* scheelite-type YAsO4 in I4_1/a, #88, (001) surface plane: r2SCAN+rVV10 specific surface energy 1.12 J/m²
* Tb2Mg in I4/mmm, #139: r2SCAN meta-GGA compression modulus 38 GPa
* CoScTe in F-43m, #216: r2SCAN+rVV10 density 7.13 g/cc, energy relative to competing phases 134 meV atom⁻¹, E_coh per atom 4.70 eV per atom
* K3Ta3O6(BO3)2 in P-62m, #189, (0001) surface plane: r2SCAN meta-GGA specific surface energy 0.74 J/m²
* antifluorite K2Te: r2SCAN+rVV10 volume per atom 44.6 A^3/atom; vs experiment: volume 45.15 Å³/atom (diffraction)
* ordered Mg0.2Zn0.8S in P3m1, #156: Boltzmann equation in r2SCAN anisotropy factor κ_lat(max)/κ_lat(min) at T = 300 K from the BTE with the r2SCAN meta-GGA 1.76, minimum over directions of the lattice thermal conductivity κl at 300 K from r2SCAN Boltzmann transport 13.04 W/(m·K), ⟨Γ/ω⟩ (phonon BTE, r2SCAN, 300 K) 1.67 %, avg. lattice thermal conductivity (LTC) at 300 K with the r2SCAN meta-GGA 19.6 W/(m·K)
* Cu3AsS4 in I-42m, #121, (111) surface plane: r2SCAN meta-GGA specific surface energy 0.38 J/m²
* Sr5Ag2O8 in I4/mmm, #139: Boltzmann equation in r2SCAN Wigner coherence term as a fraction of the total lattice thermal conductivity at 300 K (r2SCAN, Boltzmann transport) 9.39 %, anisotropy factor κ_lat(max)/κ_lat(min) at T = 300 K from the BTE with the r2SCAN meta-GGA 1.18, minimum over directions of the lattice thermal conductivity κl at 300 K from r2SCAN Boltzmann transport 4.24 W/(m·K), ⟨Γ/ω⟩ (phonon BTE, r2SCAN, 300 K) 2.75 %, avg. lattice thermal conductivity (LTC) at 300 K with the r2SCAN meta-GGA 4.49 W/(m·K)
* pyrite-type PbO2 in Pa-3, (311) surface: r2SCAN meta-GGA specific surface energy 0.85 J/m²
* Hf2NbC3 in P-3m1, #164: r2SCAN meta-GGA lowest principal value of ρe-ph at 300 K from the r2SCAN functional 26.19 μΩ cm
* Ca4TiSn3Si4O20 in P-1, #2, gap: HSE06, wavelength: 589, thickness: 500: r2SCAN with independent particles and HSE06's gap, at 589 nm refractive index n at 589 nm (below the direct band gap) 1.796, birefringence Δn at 589 nm for a photon energy below the direct gap 0.056
* ordered Sn0.25Ge0.5Si0.25 in I-42d, #122: DD-RSH-CAM with spin-orbit coupling calculated bandgap difference (lowest direct − fundamental, DD-RSH-CAM) 0.08 eV